crystal & space group & system & lab value & method & remark & result \\
\hline
V5Te4 & I4/m & - & - & DFT-PBEsol & - & magnetic moment 0.05 μB/atom \\
MnNi₆ & R-3m & - & - & DFT-PBEsol & - & magnetic moment 0.43 μB/atom \\
Ca₂Fe₂Pb₂C & C2/m & - & - & DFT (r2SCAN) & doubtful: it includes the strain energy of another functional's geometry & formation energy per atom 0.02 eV atom⁻¹ \\
Gd₂Ti₂O₇ & C2/m & - & - & CHGNet 0.3.0 (machine-learned potential) & - & volume 15.6 Å^3/atom \\
Cr & Im-3m & -1% biaxial strain in the (001) plane & - & PET-MAD-S 1.6 (machine-learned potential) & - & E_strain 3.034 meV/atom; average in-plane stress (tensile positive) -4.394 GPa \\
Bi₂PbO₅ & Cmc2₁ & - & - & hybrid DFT (HSE06) & - & computed band-gap energy 1.93 eV \\
Bi₂Si₂O₇ & C2/m & - & - & DFT (r2SCAN) & - & hole conductivity effective mass (directional harmonic mean) 0.924 m₀ \\
Ga5Al2N5Sb2 & R3m & - & - & MACE-MPA-0 (machine-learned potential) & - & formation energy per atom -0.38 eV atom⁻¹ \\
Mg4CdSnS6 & P2/m & - & - & hybrid DFT (HSE06) & - & me* 0.31 m₀ \\
A15 V₃Al & - & ε_biax = +1.5% in the (001) plane & - & WC & - & density of states within about 0.2 eV of the Fermi energy 1.667 states/eV per atom \\
Mn₂IrRh₂PtAl₂ & P-4m2 & P-4m2-ordered, unlike-pair fraction 67% & - & r²SCAN+rVV10 & - & density of states within about 0.4 eV of the Fermi energy 0.230 states/eV per atom; degree of spin polarisation around EF 56.59 %; maximum local spin moment 3.895 μB; total energy with respect to the P-4m2 configuration with 100% unlike-atom pairs 9.238 meV/atom \\
InSH & Pm & -1% uniaxial strain along [001] & - & HSE06+D3 & - & me* 0.32 m₀ \\
Si₃CoPt₄ & C2/m & - & - & PET-OMat-S (machine-learned potential) & - & volume 14.4 Å^3/atom \\
Sr3CoPtO6 & R-3c & - & - & DFT-PBEsol & - & maximum local spin moment 2.455 μB \\
Rb₃Cl₂Br & P-3m1 & - & - & DFT-PBEsol & - & volume 36.6 Å^3/atom \\
FeCo₂B & Pnma & ε_biax = -1% in the (100) plane & - & DFT-PBEsol & - & density of states within about 0.4 eV of the Fermi energy 0.956 states/eV per atom; degree of spin polarisation around EF -48.22 %; maximum local spin moment 2.270 μB; E_strain 1.192 meV/atom; average in-plane stress (tensile positive) -2.159 GPa \\
NbMn₈Co₃ & P3m1 & - & - & DFT (LDA) & - & density of states within about 0.4 eV of the Fermi energy 1.391 states/eV per atom; degree of spin polarisation around EF 4.68 %; maximum local spin moment 1.050 μB \\
Na2MgBr2Cl2 & I4/mmm & - & - & DFT (r2SCAN) & - & me* 0.36 m₀ \\
CBrN & P4/nmm & at 1.5 GPa & - & HSE06+D3 & - & relative change in volume ΔV/V0 -16.29 % \\
Li₂MgSnTe₄ & I-4 & - & - & TASK & - & hole conductivity effective mass (directional harmonic mean) 0.569 m₀ \\
Zn₄InGaO₇ & P6₃/mmc & - & a = 3.285, c = 32.906 Å (single crystal, single-crystal XRD) & DFT-PBEsol & - & length of lattice vector a 3.284 Å; lattice parameter c 32.90 Å; crystal density 6.032 g cm⁻³; avg. NN distance rNN 1.973 Å \\
BaZrAs2 & P63/mmc & +1% biaxial strain in the (10-10) plane & - & PET-MAD-S 1.6 (machine-learned potential) & - & volume 27.2 Å^3/atom \\
PbCdSe2 & P3m1 & at 4 GPa & - & DFT (r2SCAN) & - & me* 0.75 m₀ \\
SrSnN₂O₈ & C2/m & - & - & DFT (r2SCAN) & - & me* 0.64 m₀ \\
TiV₄Mo & Cmmm & - & - & PET-OMat-S (machine-learned potential) & - & bulk modulus B0 162 GPa \\
Na₃Mn₂SbO₆ & C2/m & - & a = 5.49, b = 9.484, c = 5.711 Å (298 K, powder X-ray diffraction, on the paper's own axes) & hybrid DFT (HSE06) & - & length of lattice vector a 5.499 Å; unit-cell parameter b 9.493 Å; lattice parameter c 5.719 Å; crystal density 4.668 g cm⁻³; avg. NN distance rNN 2.132 Å; ∠(a, c) of the conventional cell 109.0 deg \\
SbAs3Te6 & P21/m & +3.6% biaxial strain in the (001) plane, other dimensions held & - & DFT (r2SCAN) & - & hole conductivity effective mass (directional harmonic mean) 0.528 m₀; E_strain 14.05 meV/atom; average in-plane stress (tensile positive) 1.744 GPa \\
Pb₂MnNSb & P4/mmm & - & - & PET-OMat-S (machine-learned potential) & not the ground state & volume 23.5 Å^3/atom \\
Ru3Sn4 & R-3m & - & - & DFT (r2SCAN) & without LO-TO splitting & top zone-centre optical mode 192 cm^-1 \\
PtGe₂SSe₂ & P3m1 & - & - & PET-MAD-S 1.6 (machine-learned potential) & - & formation energy per atom -0.09 eV atom⁻¹ \\
Mo4Ru6CoNi & Cm & -1.5% uniaxial strain along [001] & - & DFT (r2SCAN) & - & length of lattice vector a 26.17 Å; unit-cell parameter b 2.743 Å; lattice parameter c 4.640 Å; crystal density 11.22 g cm⁻³; avg. NN distance rNN 2.611 Å; shortest bond length from Ru to its first coordination sphere 2.531 Å \\
Sr₂NiSeO₆ & I4/m & - & - & LDA+U & not the ground state & computed band-gap energy 0.93 eV \\